DFT results

| crystal | symmetry | system | method | remark | result | observed |
|---|---|---|---|---|---|---|
| Ga3AlBP5 | Imm2 | - | r2SCAN | - | computed smallest direct gap 0.952 eV | - |
| AuKCsSb | P21/m, No. 11 | external pressure of 2 GPa | HSE06 | - | computed smallest direct gap 1.367 eV | - |
| Bi2Mg2Ba2O | P63/mmc, No. 194 | - | N12-SX | - | computed smallest direct gap 1.168 eV | - |
| GaSb | R-3m, No. 166 | -2% strain applied along the [0001] axis | HSE12s | - | computed smallest direct gap 0.947 eV | unstrained GaSb (zincblende, F-43m): band gap = 0.7 eV (300 K) |
| GaIn6As3Sb4 | Cm, No. 8 | - | r2SCAN+SOC | doubtful: the gap is so narrow that the bands may be crossed or inverted | computed smallest direct gap 0.060 eV | - |
| Ca2VAsO7 | Cm | +1% uniaxial strain along [100], other dimensions held | DD-r2SCANH | - | computed smallest direct gap 7.129 eV | - |
| Mg2Hg2Se3Te | P-4m2, No. 115 | - | HSE06 | - | computed smallest direct gap 0.998 eV | - |
| CdSe | Fm-3m, No. 225 | (001) biaxial strain, ε = -1% | MN15-L | - | computed smallest direct gap 2.059 eV | unstrained CdSe (hexagonal, P63mc): band gap = 1.7 eV |
| Bi4Se3O4 | Amm2, No. 38 | (010) biaxial strain, ε = -3.6% | HSE06 | - | computed smallest direct gap 1.809 eV; energy relative to the unstrained cell 20.42 meV/atom; mean in-plane stress, positive in tension -4.818 GPa | - |
| ZnMgO2 | R-3m, No. 166 | +1.6% strain applied along the [0001] axis | PBEsol | - | computed smallest direct gap 2.158 eV | ZnMgO2 (alloy, P63mc): band gap = 4.5 eV (film) |
| AlInScN3 | P3m1, No. 156 | ε_biax = +2% in the (0001) plane, all other strains zero | RS-DDH | - | computed smallest direct gap 3.084 eV | - |
| Hf2N2Se | P63/mmc, No. 194 | - | DSH | - | computed smallest direct gap 2.963 eV | - |
| CdSiN2 | I-42d, No. 122 | external pressure of 6 GPa | BLYP+D3(BJ) | - | computed smallest direct gap 2.604 eV | - |
| S | Cmcm, No. 63 | external pressure of 2 GPa | SCAN+rVV10 | - | computed smallest direct gap 1.182 eV | - |
| Al2SrGe2O8 | P-3, No. 147 | - | PBEsol | - | computed smallest direct gap 3.903 eV | - |
| Be2Cl3I | Cm | - | r2SCAN+D3(BJ) | - | computed smallest direct gap 5.952 eV | - |
| Zn2MgO3 | P3m1, No. 156 | (0001) biaxial strain, ε = +3% | HSE06 | - | computed smallest direct gap 2.887 eV | Zn2MgO3 (alloy, P63mc): band gap = 3.99 eV (film, optical transmission) |
| Li2K2SeTe | P4mm, No. 99 | +1.2% strain applied along the [110] axis | PBEsol | - | computed smallest direct gap 2.374 eV | - |
| TiCu3LiTe4 | P-43m, No. 215 | (111) biaxial strain, ε = +3% | HSEsol+SOC | - | computed smallest direct gap 2.086 eV; energy relative to the unstrained cell 8.065 meV/atom; mean in-plane stress, positive in tension 1.745 GPa | - |
| AlInSc2N4 | P2/m, No. 10 | ε = +3.6% along [100], all other strain components zero | GW (G₀W₀@r2SCAN) | - | computed smallest direct gap 2.720 eV | - |
| GaB3Sb2As2 | Cm | +1% uniaxial strain along [010] | LC-ωPBE | - | computed smallest direct gap 5.562 eV | - |
| TiZrSe4Br4 | C2, No. 5 | - | r2SCANh | - | computed smallest direct gap 1.753 eV | - |
| hexagonal-diamond Ge | P63/mmc, No. 194 | - | rSCAN | doubtful: the gap is so narrow that the bands may be crossed or inverted | computed smallest direct gap 0.052 eV | - |
| 2H-SiC | P63mc | - | LDA (VWN) | - | computed smallest direct gap 3.886 eV | SiC (cubic, F-43m): smallest direct gap = 6.0 eV (300 K) |